Q: What does CAM-B3LYP give for KBaP in F-43m (remark: without LO-TO splitting)?
A: The top zone-centre optical mode is 176 cm^-1.

Q: What does mBJ give for CaC2 in I4/mmm (+4.5% biaxial strain in the (001) plane)?
A: The mh* (harmonic average over directions) is 1.229 mₑ.

Q: What does optB88-vdW give for VMnIrRh in Pmmm (+3% biaxial strain in the (001) plane) (remark: doubtful)?
A: The computed electronic band gap is 0.00 eV.

Q: What does HSE06 give for InVO4 in I41/a (+4.5% shear strain between [100] and [001])?
A: The computed electronic band gap is 3.20 eV.

Q: What does r²SCAN give for Ag2HgSiSeTe3 in P1?
A: The configurational energy relative to the ordered Cm structure containing 67% unlike pairs is 59.62 meV per atom.

Q: What does r²SCAN give for Re5Fe in Cmmm (remark: doubtful: two programs disagree under PBEsol)?
A: The total magnetic moment per atom is 0.36 Bohr magnetons per atom.

Task: estimate the PET-MAD-S 1.6 (machine-learned potential) result for Li7Cu in Cmmm (on the lattice of Ag7Cu).
Answer: shear modulus (VRH average) 10.41 GPa, Young's modulus (Voigt–Reuss–Hill average) 26.76 GPa, ν (Hill average) 0.286, longitudinal sound velocity vl (polycrystalline) 4.992 km/s, transverse sound velocity vt of the polycrystalline aggregate 2.734 km/s and Debye temperature from elastic constants 354.9 K

In the lab, unstrained TaP (I41md) shows a band gap of 0 eV (metallic, no gap).
Task: estimate the LDA result for TaP in I41md (+0.8% uniaxial strain along [110]).
Answer: computed electronic band gap 0.00 eV

Q: What does HSE12s give for Zn2InSb2 in I4/mmm (+1.2% biaxial strain in the (110) plane)?
A: The D(E) averaged from about 0.2 eV below to about 0.2 eV above EF is 0.290 states/eV per atom, the E(ε) − E(0) is 1.261 meV per atom and the mean in-plane normal stress in the tension-positive convention is 0.619 GPa.

Q: What does r2SCANh give for ordered Rb1.5Na0.5AuBi in Pm?
A: The computed smallest direct gap is 1.394 eV.

Task: estimate the HSE06 result for MnBi2O6 in P-31m (remark: not the ground state).
Answer: maximum site-projected spin moment 3.240 Bohr magnetons

Q: What does vdW-DF give for L12 PdCu3 (+2% uniaxial strain along [001], other dimensions held)?
A: The D(E) averaged from about 0.2 eV below to about 0.2 eV above EF is 0.353 states/eV per atom and the mean Fermi velocity ⟨vF⟩ is 7.503 10⁵ m/s.

Task: estimate the HSE06 result for Cd2Zn4S2TeSe3 in Cm (-2% uniaxial strain along [001]).
Answer: cell length a 21.37 Å, lattice parameter b 4.165 Å, length of lattice vector c 7.003 Å, density ρ 5.138 g/cc, mean nearest-neighbour distance 2.444 Å and shortest Se nearest-neighbour distance 2.448 Å

Q: What does LDA give for AlGaTe3 in Pmm2?
A: The computed smallest direct gap is 0.303 eV.

Q: What does LDA give for K4F3Br in Pmmm?
A: The me* is 0.49 mₑ.

Q: What does r²SCAN give for Li3SbS3 in R-3 (-2% biaxial strain in the (0001) plane)?
A: The εzz (z normal to the (0001) plane) is 1.624 %.

Q: What does GGA-PBEsol give for PbZn3Se4 in R3m?
A: The me* is 0.56 mₑ.

Task: estimate the MACE-MPA-0 (machine-learned potential) result for Fe7Ga3 in C2/m.
Answer: bulk modulus 142 GPa

Task: estimate the rVV10 result for NbReSe4 in Pm (remark: without LO-TO splitting).
Answer: top zone-centre optical mode 312 cm^-1

Q: What does r²SCAN give for IrPt4Al5 in P4/mmm?
A: The ΔEf is -0.99 eV atom⁻¹.

Q: What does AM05 give for Rb2LiCrI6 in P-3m1 (-0.75% biaxial strain in the (0001) plane)?
A: The maximum site-projected spin moment is 2.990 Bohr magnetons.

Q: What does HSE06 give for GdAlH6 in R-3m (on the lattice of PrAlH6)?
A: The maximum site-projected spin moment is 6.859 Bohr magnetons.

Task: estimate the GGA-PBEsol result for ordered Hf0.5Zr0.5O2 in P21/c.
Answer: computed smallest direct gap 3.675 eV

Task: estimate the MACE-MPA-0 (machine-learned potential) result for ordered Ba0.25Sr0.75PtTe in C2/m (+1% uniaxial strain along [010]).
Answer: V/N 27.7 Å^3/atom

Task: estimate the GGA-PBEsol result for Au6Sn5 in C2/m.
Answer: D(E) averaged from about 0.4 eV below to about 0.4 eV above EF 0.382 states/eV per atom

Task: estimate the r2SCAN+rVV10 result for Cr4MgGa in P4/nmm (remark: not the ground state; doubtful: it includes the strain energy of another functional's geometry).
Answer: ΔEf 0.20 eV atom⁻¹

Q: What does GGA-PBEsol give for SrIr2SiGe in I4mm?
A: The ΔEf is -0.78 eV atom⁻¹.

Q: What does PET-MAD-S 1.6 (machine-learned potential) give for CuAgB2Se4 in I-4 (+1.5% biaxial strain in the (001) plane, other dimensions held)?
A: The E(ε) − E(0) is 4.519 meV per atom and the mean in-plane normal stress in the tension-positive convention is 2.573 GPa.

Task: estimate the WC result for YB in Cmcm.
Answer: V/N 17.7 Å^3/atom

Q: What does GGA-PBEsol give for BaV3O8 in C2/m (+1% biaxial strain in the (001) plane)?
A: The total magnetic moment per atom is 0.08 Bohr magnetons per atom.

Q: What does PET-OMat-S (machine-learned potential) give for Co2AuCu2In in P3m1?
A: The lowest optical phonon frequency at Γ (imaginary shown as negative) is 86.45 cm^-1.

Task: estimate the r2SCAN+rVV10 result for Sn2MoSe2Te4 in P3m1.
Answer: computed electronic band gap 0.00 eV